Relaxed structures from a DFT study of interstitial Mo in Si2ON2 (Cmc21)

They can include metastable forms and reference structures, such as a clean host or a free molecule. Learned potentials proposed many of the starting structures, and made any amorphous part.

A periodic cell (MoN32O16Si32, charge +4, atomic moments summing to 1.9 μB), relaxed in r2SCAN with forces of up to 0.16 eV/Å left:
81
Lattice="8.8846 -5.5009 0 -8.8846 -5.5009 0 0 -5.5009 -9.712" pbc="T T T"
O 0.003 -15.18 -9.639
O -4.434 -12.613 -9.407
O 4.439 -12.61 -9.406
O 0.002 -9.801 -9.444
Mo 0.004 -13.165 -9.179
N -1.773 -11.757 -9.024
N 1.779 -11.757 -9.024
N -6.93 -11.663 -8.958
N 6.936 -11.663 -8.958
N -2.506 -8.947 -8.975
N 2.509 -8.946 -8.974
N -2.218 -14.306 -8.921
N 2.223 -14.305 -8.921
O 0.003 -12.322 -7.298
Si -2.9 -9.056 -7.304
Si 2.905 -9.055 -7.303
Si -1.564 -6.338 -7.268
Si 1.569 -6.338 -7.268
Si -1.667 -11.804 -7.24
Si 1.672 -11.803 -7.24
O -4.487 -9.424 -7.199
O 4.492 -9.425 -7.2
Si -6.064 -9.081 -7.246
Si 6.068 -9.081 -7.246
O 0.002 -6.698 -7.089
N -2.521 -13.056 -6.512
N 2.526 -13.056 -6.512
N -6.99 -10.313 -6.52
N -1.947 -10.303 -6.547
N 1.951 -10.303 -6.547
N 6.994 -10.314 -6.52
N -2.53 -7.561 -6.541
N 2.535 -7.56 -6.541
Si -2.858 -7.411 -4.854
Si 2.863 -7.411 -4.854
Si -1.571 -10.163 -4.848
Si 1.576 -10.162 -4.848
Si -5.977 -7.411 -4.82
Si 5.982 -7.412 -4.819
Si -1.546 -4.66 -4.832
Si 1.551 -4.66 -4.832
O 0.002 -9.827 -4.652
O -4.417 -7.048 -4.577
O 4.423 -7.048 -4.576
O 0.003 -4.275 -4.556
N -1.918 -11.69 -4.119
N 1.923 -11.689 -4.119
N -6.347 -8.943 -4.114
N -2.526 -8.941 -4.121
N 2.53 -8.94 -4.12
N 6.352 -8.944 -4.114
N -1.857 -6.208 -4.101
N 1.862 -6.208 -4.101
Si -2.911 -9.101 -2.466
Si 2.915 -9.101 -2.466
Si -7.314 -6.346 -2.448
Si -1.56 -6.347 -2.427
Si 1.565 -6.347 -2.427
Si 7.318 -6.346 -2.448
Si -2.867 -3.586 -2.441
Si 2.871 -3.586 -2.441
O 0.002 -12.112 -2.138
O -4.458 -9.416 -2.129
O 4.462 -9.417 -2.129
O 0.002 -6.767 -1.915
N -1.99 -10.335 -1.696
N 1.994 -10.335 -1.697
N -6.386 -7.577 -1.679
N -2.505 -7.591 -1.688
N 2.51 -7.59 -1.688
N 6.39 -7.578 -1.679
N -1.915 -4.829 -1.693
N 1.92 -4.829 -1.692
Si -2.912 -7.412 -0.056
Si 2.918 -7.412 -0.056
Si -7.257 -4.72 -0.063
Si 7.262 -4.721 -0.063
Si -1.544 -4.605 -0.049
Si 1.548 -4.604 -0.048
Si -2.862 -1.93 -0.018
Si 2.867 -1.93 -0.018

A periodic cell (MoN32O16Si32, charge +3, atomic moments summing to 2.7 μB), relaxed in r2SCAN with forces of up to 0.18 eV/Å left:
81
Lattice="8.8846 -5.5009 0 -8.8846 -5.5009 0 0 -5.5009 -9.712" pbc="T T T"
Si -2.733 -7.393 -9.709
Si 2.753 -7.393 -9.709
O 0.01 -14.987 -9.516
Mo 0.01 -12.586 -9.496
O 0.01 -10.423 -9.474
O -4.556 -12.593 -9.416
O 4.576 -12.592 -9.419
N -2.549 -14.442 -8.951
N 2.57 -14.442 -8.951
N -2.014 -11.764 -8.976
N 2.034 -11.765 -8.975
N -7.071 -11.653 -8.959
N 7.09 -11.653 -8.958
N -2.349 -8.906 -8.927
N 2.369 -8.907 -8.928
O 0.01 -12.271 -7.383
Si -5.946 -9.107 -7.264
Si -2.802 -9.06 -7.26
Si 2.821 -9.06 -7.26
Si 5.966 -9.107 -7.264
Si -1.538 -6.304 -7.252
Si 1.558 -6.304 -7.252
Si -1.659 -11.852 -7.238
Si 1.679 -11.852 -7.239
O -4.369 -9.428 -7.073
O 4.389 -9.429 -7.074
O 0.01 -6.626 -6.93
N -2.529 -13.09 -6.503
N 2.547 -13.09 -6.503
N -6.906 -10.308 -6.514
N -1.873 -10.33 -6.528
N 1.892 -10.33 -6.528
N 6.926 -10.307 -6.514
N -2.475 -7.554 -6.525
N 2.495 -7.553 -6.526
Si -2.844 -7.416 -4.851
Si 2.864 -7.416 -4.851
Si -1.553 -10.175 -4.827
Si 1.573 -10.175 -4.827
Si -5.969 -7.421 -4.818
Si 5.989 -7.421 -4.818
Si -1.555 -4.652 -4.845
Si 1.575 -4.652 -4.845
O 0.01 -9.844 -4.566
O -4.406 -7.064 -4.581
O 4.426 -7.065 -4.58
O 0.01 -4.29 -4.612
N -1.934 -11.69 -4.101
N 1.954 -11.69 -4.101
N -6.346 -8.94 -4.092
N -2.503 -8.938 -4.106
N 2.522 -8.938 -4.106
N 6.367 -8.94 -4.091
N -1.871 -6.194 -4.096
N 1.891 -6.195 -4.096
Si -2.876 -9.102 -2.442
Si 2.895 -9.102 -2.442
Si -7.316 -6.327 -2.433
Si -1.601 -6.341 -2.43
Si 1.62 -6.341 -2.43
Si 7.335 -6.327 -2.433
Si -2.872 -3.565 -2.426
Si 2.891 -3.565 -2.426
O 0.01 -12.153 -2.168
O -4.437 -9.407 -2.129
O 4.456 -9.406 -2.129
O 0.009 -6.724 -1.98
N -1.921 -10.312 -1.673
N 1.94 -10.312 -1.674
N -6.41 -7.573 -1.668
N -2.524 -7.577 -1.659
N 2.541 -7.577 -1.659
N 6.43 -7.574 -1.668
N -1.939 -4.825 -1.677
N 1.957 -4.825 -1.677
Si -3.035 -7.485 -0.019
Si 3.055 -7.485 -0.02
Si -1.649 -4.699 -0.02
Si 1.669 -4.699 -0.02
Si -7.301 -4.625 -0.01
Si 7.321 -4.626 -0.011

A periodic cell (MoN32O16Si32, charge +3, atomic moments summing to 2.8 μB), relaxed in r2SCAN:
81
Lattice="8.8846 -5.5009 0 -8.8846 -5.5009 0 0 -5.5009 -9.712" pbc="T T T"
O -0.01 -9.866 -9.471
O -4.455 -12.608 -9.443
O 4.436 -12.609 -9.443
O -0.011 -15.279 -9.218
N -2.513 -14.442 -8.981
N 2.491 -14.439 -8.981
N -6.969 -11.707 -8.993
N -1.965 -11.693 -8.987
N 1.947 -11.691 -8.988
N 6.949 -11.709 -8.993
N -2.514 -8.951 -8.978
N 2.494 -8.949 -8.978
Si -1.603 -11.807 -7.333
Si 1.586 -11.805 -7.333
Si -5.963 -9.093 -7.342
Si -2.873 -9.107 -7.311
Si 2.851 -9.104 -7.311
Si 5.941 -9.095 -7.342
Si -1.575 -6.426 -7.341
Si 1.553 -6.423 -7.341
O -0.009 -12.229 -7.113
O -4.446 -9.465 -7.014
O 4.424 -9.462 -7.013
O -0.01 -6.713 -7.045
Mo -0.016 -14.595 -6.944
N -7.077 -10.296 -6.611
N 7.053 -10.3 -6.61
N -2.533 -7.586 -6.555
N 2.513 -7.582 -6.556
N -2.371 -13.164 -6.541
N 2.357 -13.159 -6.541
N -1.948 -10.341 -6.541
N 1.927 -10.339 -6.541
Si -1.574 -10.192 -4.859
Si 1.555 -10.19 -4.859
Si -2.893 -7.464 -4.876
Si 2.874 -7.462 -4.877
Si -6.045 -7.436 -4.86
Si 6.027 -7.438 -4.86
O -0.011 -4.216 -4.869
Si -1.648 -4.708 -4.833
Si 1.627 -4.705 -4.833
O -4.468 -7.102 -4.7
O 4.451 -7.102 -4.704
O -0.01 -9.849 -4.629
N -1.929 -11.713 -4.114
N 1.911 -11.71 -4.114
N -6.369 -8.963 -4.114
N -2.519 -8.96 -4.119
N 2.5 -8.957 -4.119
N 6.348 -8.966 -4.114
N -1.935 -6.215 -4.133
N 1.917 -6.212 -4.134
Si -2.862 -9.108 -2.44
Si 2.842 -9.107 -2.44
Si -7.339 -6.366 -2.436
Si -1.581 -6.354 -2.433
Si 1.562 -6.351 -2.435
Si 7.319 -6.368 -2.435
Si -2.918 -3.609 -2.425
Si 2.897 -3.607 -2.425
O -4.425 -9.465 -2.176
O 4.405 -9.466 -2.176
O -0.009 -6.677 -2.211
O -0.01 -1.24 -2.173
N -1.876 -10.325 -1.687
N 1.854 -10.323 -1.687
N -6.361 -7.583 -1.703
N -2.522 -7.585 -1.7
N 2.503 -7.583 -1.701
N 6.341 -7.585 -1.703
N -1.948 -4.833 -1.704
N 1.927 -4.831 -1.704
Si -2.898 -7.418 -0.039
Si 2.878 -7.417 -0.04
Si -7.315 -4.688 -0.014
Si -1.577 -4.678 -0.032
Si 1.557 -4.676 -0.032
Si 7.294 -4.691 -0.014
Si -2.891 -1.946 -0.031
Si 2.871 -1.944 -0.031

A periodic cell (MoN32O16Si32, net moment 2 μB), relaxed in HSE06 with forces of up to 0.21 eV/Å left:
81
Lattice="8.8846 -5.5009 0 -8.8846 -5.5009 0 0 -5.5009 -9.712" pbc="T T T"
O 0.041 -15.364 -9.502
O -4.429 -12.654 -9.474
O 4.403 -12.57 -9.488
O 0 -9.761 -9.538
N 2.438 -14.422 -8.964
Mo -0.122 -13.013 -8.953
N -6.907 -11.721 -8.977
N -1.875 -11.652 -9.034
N 1.795 -11.744 -9.022
N 6.902 -11.65 -8.971
N 2.515 -8.989 -8.993
N -2.516 -8.915 -8.989
N -2.265 -14.306 -8.941
Si -6.014 -9.078 -7.286
Si -2.847 -9.103 -7.304
Si 2.875 -9.147 -7.314
Si 6.06 -9.021 -7.281
Si 1.588 -6.364 -7.302
Si -1.575 -6.318 -7.297
Si 1.29 -11.945 -7.175
O 4.485 -9.4 -7.174
Si -1.297 -11.909 -7.138
O -4.435 -9.404 -7.092
O 0.002 -6.647 -7.104
N -6.918 -10.354 -6.554
N 1.925 -10.369 -6.58
N -1.881 -10.314 -6.572
N 6.956 -10.3 -6.55
N -2.491 -7.569 -6.562
N 2.496 -7.62 -6.562
N 2.466 -13.096 -6.541
N -2.501 -13.033 -6.516
O 0.012 -11.987 -6.052
Si -1.527 -10.164 -4.889
Si 1.542 -10.212 -4.901
Si 2.86 -7.461 -4.887
Si -6.015 -7.435 -4.882
Si -2.866 -7.42 -4.891
Si 5.999 -7.388 -4.86
Si 1.577 -4.691 -4.884
Si -1.565 -4.646 -4.876
O -4.438 -7.116 -4.653
O 4.419 -7.109 -4.618
O 0.011 -4.353 -4.634
O 0.014 -9.774 -4.536
N 1.99 -11.686 -4.099
N -2.002 -11.632 -4.09
N -6.377 -8.956 -4.126
N 2.508 -8.973 -4.144
N -2.482 -8.921 -4.137
N 6.401 -8.903 -4.119
N -1.953 -6.162 -4.137
N 1.923 -6.215 -4.139
Si -2.872 -9.065 -2.476
Si 2.879 -9.102 -2.477
Si 1.565 -6.351 -2.468
Si -7.304 -6.35 -2.457
Si -1.585 -6.303 -2.47
Si 2.876 -3.602 -2.46
Si -2.869 -3.549 -2.458
Si 7.307 -6.307 -2.449
O -0.003 -12.129 -2.204
O -4.434 -9.411 -2.204
O 4.451 -9.39 -2.203
O -0.015 -6.66 -2.182
N 1.988 -10.353 -1.69
N -1.946 -10.292 -1.684
N -6.397 -7.603 -1.69
N 2.476 -7.601 -1.709
N -2.519 -7.546 -1.72
N 6.378 -7.543 -1.684
N -1.939 -4.788 -1.72
N 1.954 -4.848 -1.71
Si -2.86 -7.364 -0.048
Si 2.843 -7.422 -0.036
Si -7.249 -4.729 -0.033
Si 1.549 -4.683 -0.043
Si 7.322 -4.683 -0.033
Si -1.566 -4.618 -0.048
Si 2.88 -1.978 -0.025
Si -2.905 -1.904 -0.02

A periodic cell (MoN32O16Si32, charge -1, net moment 1 μB), relaxed in HSE06 with forces of up to 0.29 eV/Å left:
81
Lattice="8.8846 -5.5009 0 -8.8846 -5.5009 0 0 -5.5009 -9.712" pbc="T T T"
O 0 -9.736 -9.583
O 0.056 -15.358 -9.509
O -4.446 -12.67 -9.493
O 4.414 -12.564 -9.508
N 1.812 -11.754 -9.056
N 2.494 -14.441 -8.98
N -6.917 -11.73 -8.981
N -1.931 -11.621 -9.048
N 6.913 -11.634 -8.97
N 2.506 -9.001 -8.996
N -2.502 -8.896 -8.986
N -2.278 -14.293 -8.942
Mo -0.143 -12.91 -8.901
Si 2.857 -9.178 -7.317
Si -6 -9.072 -7.291
Si -2.827 -9.114 -7.302
Si 6.053 -8.998 -7.281
Si 1.592 -6.367 -7.305
Si -1.578 -6.306 -7.295
Si 1.2 -12.006 -7.17
O 4.476 -9.402 -7.17
Si -1.234 -11.933 -7.104
O -4.419 -9.403 -7.08
O 0.002 -6.63 -7.094
N -6.903 -10.359 -6.56
N 1.893 -10.39 -6.59
N -1.856 -10.312 -6.564
N 6.948 -10.288 -6.551
N -2.486 -7.565 -6.563
N 2.488 -7.635 -6.569
N 2.477 -13.099 -6.537
N -2.526 -13.016 -6.503
O 0.007 -12 -5.92
Si -1.519 -10.171 -4.887
Si 1.522 -10.243 -4.916
Si 2.849 -7.48 -4.894
Si -6.009 -7.439 -4.889
Si -2.859 -7.418 -4.892
Si 5.989 -7.38 -4.856
Si 1.585 -4.696 -4.892
Si -1.565 -4.637 -4.878
O -4.431 -7.122 -4.644
O 4.405 -7.125 -4.6
O 0.016 -4.358 -4.647
O 0.014 -9.769 -4.495
N 2.502 -8.994 -4.158
N 1.919 -6.224 -4.15
N 2.008 -11.693 -4.09
N -2.033 -11.617 -4.071
N -6.367 -8.965 -4.131
N -2.474 -8.916 -4.136
N 6.408 -8.892 -4.115
N -1.955 -6.152 -4.139
Si -2.868 -9.06 -2.476
Si 2.878 -9.114 -2.492
Si -7.3 -6.355 -2.457
Si 1.567 -6.359 -2.476
Si -1.586 -6.296 -2.47
Si 2.873 -3.611 -2.463
Si -2.861 -3.544 -2.457
Si 7.303 -6.295 -2.443
O -0.004 -12.121 -2.213
O -4.433 -9.409 -2.209
O 4.455 -9.39 -2.219
O -0.016 -6.664 -2.222
N 1.995 -10.361 -1.69
N -1.938 -10.28 -1.675
N -6.408 -7.616 -1.691
N 2.481 -7.614 -1.726
N -2.522 -7.542 -1.725
N 6.383 -7.538 -1.681
N 1.953 -4.856 -1.723
N -1.929 -4.778 -1.728
Si 2.847 -7.421 -0.046
Si -2.865 -7.343 -0.048
Si -7.238 -4.725 -0.03
Si 1.543 -4.707 -0.044
Si 7.335 -4.656 -0.021
Si -1.566 -4.62 -0.044
Si 2.866 -1.993 -0.024
Si -2.893 -1.892 -0.014

A periodic cell (MoN32O16Si32, charge -2), relaxed in HSE06 with forces of up to 0.29 eV/Å left:
81
Lattice="8.8846 -5.5009 0 -8.8846 -5.5009 0 0 -5.5009 -9.712" pbc="T T T"
O -0.012 -15.193 -9.561
O -4.49 -12.578 -9.496
O 4.48 -12.584 -9.499
O -0.008 -9.924 -9.499
N -2.552 -14.429 -9.002
N 2.525 -14.414 -9.002
N -1.997 -11.683 -8.961
N 1.994 -11.666 -8.963
N 7.018 -11.662 -9.013
N -7.032 -11.649 -9.012
N -2.464 -8.91 -8.966
N 2.443 -8.894 -8.969
Si -1.59 -11.831 -7.308
Si 1.593 -11.815 -7.309
Si -5.981 -9.115 -7.322
Si 5.962 -9.13 -7.322
Si -2.825 -9.023 -7.29
Si 2.803 -9.003 -7.293
O -0.008 -7.289 -7.313
Si -1.36 -6.319 -7.313
Si 1.337 -6.309 -7.314
O 0.003 -12.16 -7.108
O -4.404 -9.361 -7.074
O 4.381 -9.333 -7.071
Mo -0.029 -4.005 -6.674
N 6.847 -10.375 -6.586
N -6.893 -10.347 -6.59
N -2.465 -7.525 -6.561
N 2.447 -7.503 -6.562
N -2.407 -13.144 -6.544
N 2.431 -13.114 -6.549
N -1.95 -10.327 -6.547
N 1.934 -10.307 -6.549
Si -1.587 -10.159 -4.872
Si 1.576 -10.147 -4.874
Si -6.035 -7.455 -4.868
Si 6.03 -7.469 -4.868
Si -2.846 -7.353 -4.905
Si 2.837 -7.34 -4.908
Si 1.221 -4.578 -4.752
O -4.453 -7.11 -4.684
O 4.449 -7.106 -4.706
Si -1.243 -4.59 -4.742
O -0.007 -9.865 -4.63
N -1.97 -11.673 -4.128
N 1.965 -11.658 -4.13
N -6.446 -8.92 -4.1
N -2.495 -8.899 -4.139
N 2.482 -8.884 -4.14
N 6.42 -8.935 -4.094
N -1.906 -6.16 -4.122
N 1.898 -6.145 -4.127
O -0.007 -4.503 -3.545
Si -2.88 -9.04 -2.47
Si 2.862 -9.028 -2.47
Si -7.31 -6.302 -2.46
Si -1.537 -6.298 -2.459
Si 1.522 -6.284 -2.464
Si 7.299 -6.314 -2.457
Si 2.845 -3.562 -2.454
Si -2.864 -3.574 -2.448
O -0.005 -12.094 -2.231
O -4.452 -9.354 -2.228
O 4.431 -9.353 -2.218
O -0.006 -6.725 -2.072
N -1.971 -10.3 -1.714
N 1.948 -10.286 -1.716
N 6.407 -7.564 -1.686
N -6.413 -7.55 -1.689
N -2.51 -7.543 -1.702
N 2.5 -7.527 -1.706
N 2.001 -4.826 -1.652
N -2.022 -4.841 -1.648
Si -2.918 -7.411 -0.04
Si 2.904 -7.399 -0.043
Si -1.594 -4.68 -0.012
Si 1.579 -4.668 -0.015
Si -7.326 -4.634 -0.041
Si 7.305 -4.646 -0.04
Si -2.817 -1.893 -0.008
Si 2.804 -1.88 -0.011

A periodic cell (MoN32O16Si32, charge -3, net moment 1 μB), relaxed in HSE06 with forces of up to 0.26 eV/Å left:
81
Lattice="8.8846 -5.5009 0 -8.8846 -5.5009 0 0 -5.5009 -9.712" pbc="T T T"
O -0.008 -15.196 -9.522
O -4.49 -12.579 -9.51
O 4.475 -12.581 -9.511
O -0.007 -9.936 -9.514
N -2.558 -14.415 -8.986
N 2.542 -14.415 -8.985
N -7.011 -11.65 -9.005
N -1.996 -11.67 -8.959
N 1.983 -11.67 -8.958
N 6.995 -11.65 -9.006
N -2.453 -8.896 -8.97
N 2.439 -8.895 -8.97
O -0.009 -7.442 -7.519
Si -1.597 -11.838 -7.299
Si 1.584 -11.838 -7.298
Si -5.956 -9.114 -7.293
Si 5.941 -9.114 -7.293
Si -2.779 -9 -7.285
Si 2.763 -8.998 -7.284
Si -1.27 -6.331 -7.312
Si 1.253 -6.331 -7.311
O -0.007 -12.224 -7.105
O -4.357 -9.308 -7.08
O 4.342 -9.304 -7.076
Mo -0.008 -4.249 -6.777
N -2.521 -13.072 -6.553
N 2.508 -13.072 -6.553
N -6.766 -10.38 -6.55
N 6.751 -10.381 -6.551
N -1.911 -10.314 -6.549
N 1.897 -10.314 -6.549
N -2.402 -7.52 -6.537
N 2.384 -7.52 -6.536
Si -1.586 -10.151 -4.868
Si 1.572 -10.15 -4.868
Si -6.016 -7.448 -4.87
Si 6.001 -7.448 -4.87
Si -2.831 -7.344 -4.902
Si 2.816 -7.343 -4.902
Si -1.254 -4.607 -4.815
Si 1.239 -4.608 -4.815
O -4.436 -7.112 -4.658
O 4.421 -7.109 -4.66
O -0.007 -9.874 -4.597
N -1.99 -11.656 -4.122
N 1.976 -11.655 -4.121
N -6.456 -8.912 -4.112
N -2.486 -8.89 -4.129
N 2.472 -8.89 -4.13
N 6.439 -8.912 -4.112
N -1.917 -6.148 -4.11
N 1.901 -6.149 -4.109
O -0.007 -4.487 -3.608
Si -2.877 -9.027 -2.463
Si 2.862 -9.027 -2.463
Si -7.307 -6.295 -2.452
Si -1.539 -6.277 -2.459
Si 1.524 -6.277 -2.459
Si 7.292 -6.295 -2.452
Si -2.851 -3.557 -2.47
Si 2.836 -3.557 -2.47
O -0.008 -12.075 -2.24
O -4.455 -9.34 -2.239
O 4.439 -9.34 -2.238
O -0.008 -6.702 -2.066
N -1.968 -10.283 -1.697
N 1.953 -10.283 -1.697
N -6.419 -7.551 -1.688
N 6.404 -7.551 -1.689
N -2.505 -7.53 -1.695
N 2.49 -7.53 -1.694
N -2.021 -4.821 -1.65
N 2.006 -4.821 -1.65
Si -2.914 -7.405 -0.031
Si 2.899 -7.405 -0.03
Si -1.594 -4.669 -0.012
Si 1.58 -4.669 -0.012
Si -7.313 -4.639 -0.009
Si 7.298 -4.639 -0.009
Si -2.817 -1.88 -0.006
Si 2.802 -1.879 -0.005

A periodic cell (MoN32O16Si32, charge -4), relaxed in HSE06 with forces of up to 0.23 eV/Å left:
81
Lattice="8.8846 -5.5009 0 -8.8846 -5.5009 0 0 -5.5009 -9.712" pbc="T T T"
Si -7.307 -10.143 -9.693
Si 7.291 -10.144 -9.693
O -0.008 -15.206 -9.503
O -4.49 -12.578 -9.524
O 4.476 -12.58 -9.526
O -0.007 -9.955 -9.519
N -2.566 -14.406 -8.987
N 2.55 -14.405 -8.987
N -6.993 -11.651 -8.996
N -2.003 -11.664 -8.959
N 1.99 -11.663 -8.959
N 6.977 -11.652 -8.996
N -2.437 -8.889 -8.978
N 2.423 -8.888 -8.979
O -0.008 -7.486 -7.586
Si -1.597 -11.83 -7.299
Si 1.583 -11.829 -7.299
Si -5.943 -9.092 -7.285
Si 5.928 -9.092 -7.285
Si -2.749 -8.979 -7.29
Si 2.734 -8.978 -7.29
Si -1.246 -6.337 -7.277
Si 1.229 -6.336 -7.277
O -0.007 -12.203 -7.119
O -4.328 -9.232 -7.12
O 4.313 -9.231 -7.117
Mo -0.008 -4.391 -6.832
N -2.53 -13.043 -6.553
N 2.516 -13.041 -6.552
N -6.644 -10.364 -6.516
N 6.627 -10.366 -6.516
N -1.904 -10.305 -6.548
N 1.89 -10.304 -6.548
N -2.376 -7.525 -6.513
N 2.361 -7.523 -6.513
Si -1.587 -10.146 -4.867
Si 1.573 -10.145 -4.867
Si -6.035 -7.455 -4.868
Si 6.021 -7.456 -4.869
Si -2.846 -7.353 -4.897
Si 2.833 -7.351 -4.897
Si -1.263 -4.671 -4.868
Si 1.247 -4.67 -4.868
O 4.438 -7.127 -4.651
O -0.007 -9.865 -4.59
O -4.451 -7.13 -4.649
N -1.983 -11.651 -4.117
N 1.969 -11.65 -4.116
N -6.491 -8.91 -4.112
N -2.496 -8.899 -4.12
N 2.482 -8.898 -4.122
N 6.474 -8.911 -4.112
N -1.953 -6.162 -4.094
N 1.937 -6.162 -4.094
O -0.007 -4.557 -3.636
Si -2.883 -9.027 -2.454
Si 2.867 -9.025 -2.454
Si -1.535 -6.274 -2.463
Si 1.519 -6.273 -2.463
Si -2.835 -3.555 -2.482
Si 2.82 -3.554 -2.482
Si -7.306 -6.285 -2.445
Si 7.291 -6.286 -2.445
O -0.007 -12.063 -2.234
O -4.466 -9.336 -2.242
O 4.45 -9.335 -2.241
O -0.008 -6.718 -2.062
N -1.971 -10.278 -1.682
N 1.956 -10.277 -1.683
N -6.421 -7.548 -1.692
N -2.505 -7.527 -1.694
N 2.489 -7.526 -1.694
N 6.407 -7.548 -1.692
N -2.016 -4.819 -1.65
N 2 -4.819 -1.651
Si -2.915 -7.405 -0.031
Si 2.899 -7.404 -0.032
Si -1.595 -4.668 -0.014
Si 1.581 -4.667 -0.014
Si -2.812 -1.875 -0.008
Si 2.798 -1.873 -0.007

A periodic cell (MoN32O16Si32, charge +4, net moment 2 μB), relaxed in HSE06 with forces of up to 0.13 eV/Å left:
81
Lattice="8.8846 -5.5009 0 -8.8846 -5.5009 0 0 -5.5009 -9.712" pbc="T T T"
Si -2.757 -7.384 -9.705
Si 2.777 -7.383 -9.704
Mo 0.012 -12.607 -9.557
O 0.01 -14.929 -9.549
O 0.01 -10.429 -9.53
O -4.519 -12.57 -9.42
O 4.54 -12.569 -9.424
N -1.888 -11.797 -8.999
N 1.908 -11.795 -8.997
N -7.056 -11.646 -8.954
N 7.076 -11.647 -8.955
N -2.514 -14.429 -8.933
N 2.534 -14.428 -8.934
N -2.37 -8.91 -8.932
N 2.39 -8.91 -8.932
O 0.01 -12.338 -7.428
Si -2.803 -9.068 -7.257
Si 2.823 -9.067 -7.258
Si -1.63 -11.868 -7.221
Si 1.65 -11.867 -7.22
Si -5.947 -9.112 -7.248
Si 5.967 -9.113 -7.248
Si -1.539 -6.308 -7.247
Si 1.559 -6.308 -7.246
O -4.371 -9.434 -7.087
O 4.39 -9.434 -7.087
O 0.01 -6.626 -6.942
N -2.534 -13.087 -6.506
N 2.555 -13.086 -6.505
N -6.909 -10.311 -6.507
N -1.863 -10.342 -6.537
N 1.883 -10.34 -6.537
N 6.929 -10.311 -6.506
N -2.471 -7.563 -6.525
N 2.492 -7.562 -6.524
Si -2.841 -7.418 -4.852
Si 2.861 -7.416 -4.851
Si -1.55 -10.179 -4.829
Si 1.569 -10.179 -4.83
Si -5.958 -7.416 -4.816
Si 5.978 -7.417 -4.817
Si -1.555 -4.645 -4.838
Si 1.575 -4.644 -4.839
O 0.01 -9.852 -4.573
O -4.398 -7.065 -4.577
O 4.418 -7.065 -4.577
O 0.01 -4.296 -4.595
N -1.937 -11.69 -4.103
N 1.957 -11.689 -4.101
N -6.337 -8.935 -4.091
N -2.487 -8.934 -4.101
N 2.505 -8.933 -4.102
N 6.356 -8.936 -4.09
N -1.874 -6.192 -4.091
N 1.894 -6.191 -4.09
Si -2.844 -9.113 -2.44
Si 2.862 -9.112 -2.441
Si -7.32 -6.342 -2.436
Si -1.604 -6.317 -2.435
Si 1.622 -6.317 -2.435
Si 7.34 -6.342 -2.437
Si -2.899 -3.55 -2.429
Si 2.918 -3.55 -2.43
O 0.01 -12.174 -2.17
O -4.408 -9.355 -2.112
O 4.426 -9.352 -2.113
O 0.009 -6.684 -1.958
N -1.909 -10.327 -1.669
N 1.928 -10.326 -1.67
N -6.398 -7.57 -1.659
N 6.419 -7.571 -1.659
N -1.978 -4.823 -1.675
N 1.996 -4.822 -1.676
N -2.42 -7.604 -1.618
N 2.437 -7.603 -1.616
Si -3.014 -7.497 -0.014
Si 3.034 -7.496 -0.013
Si -1.639 -4.674 -0.035
Si 1.659 -4.673 -0.035
Si -7.301 -4.631 -0.012
Si 7.321 -4.631 -0.011

A periodic cell (MoN32O16Si32, charge +2, net moment 2 μB), relaxed in HSE06 with forces of up to 0.10 eV/Å left:
81
Lattice="8.8846 -5.5009 0 -8.8846 -5.5009 0 0 -5.5009 -9.712" pbc="T T T"
O -4.435 -12.612 -9.628
O 4.45 -12.554 -9.469
O 0.045 -15.405 -9.44
O -0.035 -9.905 -9.437
N -2.446 -14.434 -8.96
N 1.936 -11.701 -8.971
N 6.964 -11.704 -8.971
N -6.246 -8.98 -8.987
N -2.629 -8.984 -8.986
N 2.455 -8.929 -8.962
N -6.677 -11.594 -8.918
N -2.188 -11.601 -8.92
Mo -4.446 -10.45 -8.929
Si -1.633 -11.823 -7.271
Si 1.528 -11.807 -7.301
Si 2.871 -9.089 -7.288
Si 6.023 -9.092 -7.286
Si -1.514 -6.31 -7.301
Si 1.648 -6.32 -7.269
O -0.055 -12.142 -7.163
Si -6.073 -9.033 -7.239
Si -2.801 -9.037 -7.24
O 0.07 -6.642 -7.163
O 4.447 -9.434 -7.113
O -4.438 -9.308 -7.098
N -2.538 -13.071 -6.53
N 2.432 -13.049 -6.524
N -6.924 -10.309 -6.51
N -1.951 -10.313 -6.51
N 1.917 -10.309 -6.542
N 6.977 -10.314 -6.542
N -2.417 -7.553 -6.524
N 2.553 -7.567 -6.528
Si 1.572 -10.16 -4.862
Si -6.018 -7.402 -4.857
Si -2.855 -7.407 -4.858
Si -1.561 -4.661 -4.862
Si -1.559 -10.166 -4.834
Si 2.891 -7.416 -4.846
Si 6.008 -7.42 -4.848
Si 1.57 -4.662 -4.834
O -4.436 -7.086 -4.687
O 0.006 -9.829 -4.601
O 4.45 -7.074 -4.577
O 0.005 -4.329 -4.601
N -1.93 -11.686 -4.11
N 1.94 -11.671 -4.109
N -6.365 -8.925 -4.113
N -2.511 -8.929 -4.113
N 2.523 -8.934 -4.114
N 6.371 -8.939 -4.113
N -1.928 -6.174 -4.111
N 1.944 -6.181 -4.109
Si -7.335 -6.332 -2.453
Si -1.538 -6.335 -2.455
Si -2.862 -9.092 -2.443
Si 2.883 -9.084 -2.448
Si 1.583 -6.334 -2.44
Si 7.313 -6.337 -2.441
Si -2.871 -3.587 -2.447
Si 2.873 -3.588 -2.443
O -0.007 -12.154 -2.168
O -4.437 -9.361 -2.158
O 0.02 -6.656 -2.17
O 4.448 -9.44 -2.136
N -1.94 -10.331 -1.676
N 1.944 -10.324 -1.697
N -6.435 -7.586 -1.692
N -2.436 -7.589 -1.693
N 2.516 -7.576 -1.685
N 6.383 -7.581 -1.685
N -1.933 -4.827 -1.696
N 1.948 -4.825 -1.676
Si -2.827 -7.484 -0.053
Si 2.842 -1.979 -0.053
Si 2.895 -7.386 -0.031
Si -7.286 -4.671 -0.04
Si -1.589 -4.674 -0.038
Si 1.55 -4.691 -0.014
Si 7.344 -4.693 -0.014
Si -2.881 -1.89 -0.031
